How well do first-principles methods describe BiCu6Se6 (Pnma)?

Volume
- expt.: 20.06 Å³/atom (diffraction)
- calculated, r2SCAN: 19.96 Å³/atom